First-principles data

BiInO2(OH)2 in Cm by r2SCAN+rVV10 -> volume 12.5 Å3/atom
BaTiTeO6 in P312 by r2SCAN -> magnetic moment per atom 0.00 μ_B/atom
Mn3In2Cl8 in C2/m by r2SCAN+rVV10 -> bulk modulus B 22 GPa
half-Heusler ZrPdSn by r2SCAN -> G-modulus 62 GPa, Young's modulus E 160 GPa
LiBTeO5 in P21/c by r2SCAN -> calculated density 4.82 g/cm³, energy above the convex hull of competing phases -2 meV/atom, cohesive energy of the solid 4.80 eV per atom
Al4TiO8 in C2/m by r2SCAN -> calculated density 3.57 g/cm³, energy above the convex hull of competing phases 21 meV/atom, cohesive energy of the solid 6.50 eV per atom
copper chromate in P-1 by r2SCAN+U+rVV10 -> calculated density 4.24 g/cm³, energy above the convex hull of competing phases -18 meV/atom
RbBS2 in R-3c by r2SCAN -> volume 27.6 Å3/atom [expt.: volume = 26.48 Å³/atom (diffraction)]
ReCoSi in Pnma by r2SCAN -> calculated density 12.63 g/cm³, energy above the convex hull of competing phases 55 meV/atom, cohesive energy of the solid 5.91 eV per atom, DOS(E_F) 0.52 per eV per atom
Mg2Si2AsP3 in C2 by r2SCAN -> formation energy per atom -0.50 eV per atom
ZrTaIr2GeSb(1 0 2) in P-4m2 by r2SCAN (remark: may be polar) -> surface energy σ 2.14 J m⁻²
W4Sb3As3Se8 in P3, spin-unpolarized by HSE06+D3 -> volume 23.1 Å3/atom
Zr3Os2Hg2 in I4/mmm by r2SCAN -> magnetic moment per atom 0.00 μ_B/atom
Ti2TaFe6AlSi2 in Immm by HSE06 -> computed electronic band gap 1.88 eV
Li11Ti24N36 in Pmmm by r2SCAN -> computed electronic band gap 0.00 eV
KBiWMoO8 in I-4 by G0W0 with spin-orbit coupling -> computed electronic band gap 4.11 eV